[optB88-vdW] Ba₂CuP₂ (Cmc2₁, #36), +4.5% shear, axes [100] and [001]: electronic density of states near the Fermi level (within about 0.2 eV) = 0.614 states/eV per atom
[SOGGA] Ti₄Mo₃ (Cm, #8): electronic density of states near the Fermi level (within about 0.2 eV) = 1.197 states/eV per atom
[vdW-DF2] Hf2PdNi3Al2 (P3m1), -1.5% uniaxial strain along [11-20]: electronic density of states near the Fermi level (within about 0.2 eV) = 0.606 states/eV per atom
[DFT-r2SCAN] WC-type MoC, +2% uniaxial deformation along [11̄00], cell otherwise fixed: electronic density of states near the Fermi level (within about 0.2 eV) = 0.203 states/eV per atom, average v_F = 5.706 10⁵ m/s, ΔE vs. the undeformed cell = 8.185 meV/atom, σ (uniaxial, tension positive) = 12.37 GPa
[TM] CaMn2P2 (I4/mmm): electronic density of states near the Fermi level (within about 0.2 eV) = 0.630 states/eV per atom, spin polarization near E_F = -45.46 %, maximum atom-resolved spin moment = 1.275 μB [experimental value: CaMn2P2 (P-3m1): ordered moment 4.2 μB (single crystal, for Mn, 6 K, single-crystal neutron diffraction)]
[DFT-r2SCAN] LaWO4 (Cmmm): electronic density of states near the Fermi level (within about 0.2 eV) = 0.395 states/eV per atom, Voigt–Reuss–Hill shear modulus = 52.18 GPa, Hill-averaged Young's modulus = 142.3 GPa, Poisson's ratio (Voigt–Reuss–Hill average) = 0.364, polycrystalline longitudinal sound velocity = 5.742 km/s, v_t (polycrystal) = 2.657 km/s
[DFT-HSE06] TaO₂ (Fm3̄m, #225): electronic density of states near the Fermi level (within about 0.2 eV) = 1.258 states/eV per atom, average v_F = 2.091 10⁵ m/s
[DFT-HSE06] Hf₂Te (Cmcm, #63), in the Ti₂Te lattice: electronic density of states near the Fermi level (within about 0.2 eV) = 0.359 states/eV per atom
[r2SCAN+rVV10] cubic CaVO3 (Pm-3m): electronic density of states near the Fermi level (within about 0.2 eV) = 0.303 states/eV per atom, spin polarization near E_F = 71.71 %, maximum atom-resolved spin moment = 0.823 μB
[DFT-r2SCAN] SrYFe₂O₅ (P4/mmm, #123): electronic density of states near the Fermi level (within about 0.2 eV) = 0.225 states/eV per atom, spin polarization near E_F = -59.75 %, maximum atom-resolved spin moment = 3.656 μB
[DFT-r2SCAN] Zr₂CoGe₂ (C2/m, #12), at a pressure of 5 GPa: electronic density of states near the Fermi level (within about 0.2 eV) = 0.562 states/eV per atom
[DFT-r2SCAN] MnTeS2 (R-3m), -2% biaxial strain in the (0001) plane: electronic density of states near the Fermi level (within about 0.2 eV) = 0.522 states/eV per atom, average v_F = 5.199 10⁵ m/s, spin polarization near E_F = 52.40 %, maximum atom-resolved spin moment = 3.967 μB
[r2SCAN+rVV10] WV2C (Cmcm), +3% uniaxial strain along [100]: electronic density of states near the Fermi level (within about 0.2 eV) = 0.451 states/eV per atom
[DFT-PBEsol] U₂Ir₂Ga (P4/mbm, #127): electronic density of states near the Fermi level (within about 0.2 eV) = 1.879 states/eV per atom, spin polarization near E_F = 30.39 %, maximum atom-resolved spin moment = 0.311 μB
[DFT-r2SCAN] InB₃N₂P₂ (Pm, #6): electronic density of states near the Fermi level (within about 0.2 eV) = 0.123 states/eV per atom
[DFT-r2SCAN] FePt₄Ni₄ (I4/mmm, #139): electronic density of states near the Fermi level (within about 0.2 eV) = 0.620 states/eV per atom, spin polarization near E_F = -47.87 %, maximum atom-resolved spin moment = 3.287 μB